DFT results

## (11-20) CuPt-ordered Ga2AsSb surface (space group R3m, No. 160), 4.2 Å film
r2SCAN meta-GGA results
CBM depth below vacuum: 3.8 eV

## WMoS4 (tungsten molybdenum sulfide) (space group Cm, No. 8), freestanding sheet, 2 layers
r2SCAN+rVV10 results
remark: doubtful
CBM depth below vacuum: 4.2 eV

## Ga2SeS (space group P3m1, No. 156), freestanding sheet, 2 layers
r2SCAN+D4 results
CBM depth below vacuum: 3.7 eV

## InGaAlN3 (indium gallium aluminum nitride) (space group Cm, No. 8), (010) slab, 4.9 Å film
DFT (PBE) results
CBM depth below vacuum: 4.3 eV

## Mg2AsI (space group R3m), (11-20) surface, 8.8 Å film
DFT (PBEsol) results
CBM depth below vacuum: 3.8 eV

## Li3AlGa2S6 (lithium aluminum gallium sulfide) (space group C2, No. 5), freestanding sheet, 2 layers
r2SCAN+D3(BJ)-ATM results
CBM depth below vacuum: 4.3 eV

## (110) rock salt NaBr surface, 8.4 Å film
AM05 results
CBM depth below vacuum: 1.8 eV
observed: NaBr (Fm-3m): electron affinity = 0.4 eV (experimental parameter quoted from the review by Poole et al.)

## GaSe (gallium selenide), freestanding sheet
DFT (PBE) results
CBM depth below vacuum: 4.0 eV

## zinc-blende GaN (space group F-43m), (110) surface, 8.0 Å film
r2SCAN meta-GGA results
CBM depth below vacuum: 4.2 eV
observed: GaN (wurtzite, P63mc): electron affinity = 4.1 eV (298 K)

## Ge2TeS, freestanding sheet
SCAN results
CBM depth below vacuum: 3.4 eV

## (11-20) delafossite AgInO2 surface (space group R-3m, No. 166), 6.6 Å film
DFT (PBEsol) results
CBM depth below vacuum: 4.7 eV

## GaAl2P3 (gallium aluminum phosphide) (space group P3m1, No. 156), (11-20) slab, 7.7 Å film
MS2 results
CBM depth below vacuum: 4.3 eV

## BC15, freestanding sheet, close pair
DFT (PBE) results
CBM depth below vacuum: 5.0 eV

## epsilon-InSe, freestanding sheet, 1 layer
HSE06@PBE results
CBM depth below vacuum: 4.1 eV
observed: InSe (layered, R3m): electron affinity = 4.45 eV (few layers)

## YSc2N3 (yttrium scandium nitride) (space group I4/mmm, No. 139), (110) slab, 6.9 Å film
r2SCAN meta-GGA results
CBM depth below vacuum: 2.7 eV

## MoSeTe (space group Pm, No. 6), freestanding sheet, 2 layers
PBE+D3(BJ) results
remark: doubtful
CBM depth below vacuum: 3.9 eV

## ZnO (space group P42/mnm), (100) surface, 8.3 Å film
DFT (PBEsol) results
CBM depth below vacuum: 4.5 eV
observed: ZnO (wurtzite, P63mc): electron affinity = 4.35 eV

## (11-20) In3PAs2 surface (space group P3m1, No. 156), 8.6 Å film
DFT (PBE) results
CBM depth below vacuum: 4.1 eV

## Zn3O2S (space group Imm2), (100) surface, 3.5 Å film
DFT (PBE) results
CBM depth below vacuum: 3.7 eV

## (11-20) Sc3C2F surface (space group P-3m1, No. 164), 5.0 Å film
rSCAN results
CBM depth below vacuum: 3.1 eV

## ilmenite-type ZnTiO3 (space group R-3), (11-20) surface, 10.1 Å film
DFT (PBEsol) results
CBM depth below vacuum: 4.5 eV

## (11-20) Al2NP surface (space group R3m, No. 160), 5.2 Å film
HSE06 hybrid DFT results
CBM depth below vacuum: 4.1 eV

## (0001) β-Si3N4 surface (space group P63/m, No. 176), 4.4 Å film
HSE06@PBE results
CBM depth below vacuum: 4.1 eV
observed: Si3N4 (amorphous): electron affinity = 2.1 eV

## Ba2LaNbO6 (barium lanthanum niobium oxide) (space group C2/m, No. 12), (010) slab, 9.1 Å film
DFT (PBEsol) results
CBM depth below vacuum: 2.9 eV

## (110) SnSiO4 surface (space group C2221, No. 20), 10.5 Å film
DFT (PBE) results
CBM depth below vacuum: 5.8 eV

## Cs2RbI3 (cesium rubidium iodide) (space group I4/mmm, No. 139), (110) slab, 15.1 Å film
HSE06@PBE results
CBM depth below vacuum: 1.3 eV

## Bi4Sb2Te9, neutral Bi-on-Sb antisite in a sheet, 30-atom cell
DFT (PBEsol) results
CBM depth below vacuum: 4.4 eV

## ScGaN2 (space group P3m1), (11-20) surface, 10.1 Å film
r2SCAN meta-GGA results
CBM depth below vacuum: 2.2 eV

## CaCd2As2 (calcium cadmium arsenide) (space group P-3m1, No. 164), (11-20) slab, 6.7 Å film
PBE+D3 results
CBM depth below vacuum: 4.2 eV

## Bi4AsTe4Cl (space group C2/m), sheet, 2 layers
PBE+D3(BJ) results
CBM depth below vacuum: 4.7 eV

## (11-20) InAlPAs surface (space group P3m1, No. 156), 6.1 Å film
HSE06 hybrid DFT results
CBM depth below vacuum: 4.2 eV

## In3Se2S (space group Cm, No. 8), freestanding sheet, 2 layers
r2SCAN+D3(BJ) results
remark: doubtful
CBM depth below vacuum: 4.4 eV